DFT results

* La2S3 (space group R-3c): PET-MAD-S 1.6 (machine-learned potential) formation energy -2.48 eV per atom; vs measured: La2.667S4 (alloy, I-43d): formation enthalpy = -1613 kJ/mol
* SrSiV2O8 (space group P-3), (10-10) surface plane, 9.2 Å thin film: DFT (r2SCAN) ionization energy 8.67 eV
* MoY3O6 (space group R-3): DFT (r2SCAN) largest spin moment on one atom 1.987 μB
* Al5Cu2CoRu2 (space group P4mm), neutral Al-on-Ru antisite defect (Al_Ru) (next to 8 Al, 1 Co and 5 Ru), vs. pure elements, 40 atoms/cell: WC (remark: doubtful: it includes the strain energy of another functional's geometry) formation energy 0.48 eV
* Pb2CdSnS4 (space group Pmm2), neutral Sn-on-Pb antisite (site 1 of 2), 32-atom cell, from the pure elements: mBEEF (remark: doubtful: it includes the strain energy of another functional's geometry) formation energy 0.39 eV
* Zn2RbCsP2 (space group P-3m1), (11-20) surface plane, 8.1 Å thin film: hybrid DFT (HSE06) surface energy 0.35 J/m²
* Cu2SrSiS4 (space group I-42m): PET-OMat-S (machine-learned potential) volume 20.1 Å³ per atom
* FeBaO6I (space group P312), neutral native I interstitial (I_i), 27-atom simulation cell: DFT (r2SCAN) (remark: not the ground state) net spin moment of the cell 14 μB, largest spin moment on one atom 3.944 μB
* AgPd7 (space group Fm-3m), neutral Ag-on-Pd antisite defect (Ag_Pd) (next to 2 Ag and 10 Pd), 32-atom simulation cell: DFT (r2SCAN) mean outward shift of the defect site's first shell of neighbours 0.011 Å, largest shift of a host atom 0.016 Å
* AlNiSc (space group P31m), neutral vacant Ni site (Va_Ni) (6-fold site), 27-atom simulation cell: r2SCAN+rVV10 density of states within about 0.4 eV of the Fermi level 0.609 states/eV per atom
* GaRh2YSi (space group P4/nmm): DFT (r2SCAN) density of states within about 0.4 eV of the Fermi level 0.543 states/eV per atom
* CrVTa2 (space group P4/mmm): hybrid DFT (HSE06) calculated band gap 0.00 eV
* RhBi4 (space group P4/nbm), (110) surface, 19.9 Å film: DFT (PBEsol) (remark: doubtful) density of states within about 0.2 eV of the Fermi level 0.496 states/eV per atom
* Cd6TeS4Se (space group Cm): DFT (PBEsol) volume 26.8 Å³ per atom
* Sc2Cr2CSi2 (space group C2/m), (100) surface, 12.7 Å film: DFT (PBEsol) mean distance to the nearest neighbour 2.138 Å, distance between the film's outermost nuclei 11.85 Å, shortest distance between two atoms 1.823 Å
* Y3Rh2In (space group P4/mmm): PET-MAD-S 1.6 (machine-learned potential) (remark: without LO-TO splitting) highest zone-center phonon 190 cm⁻¹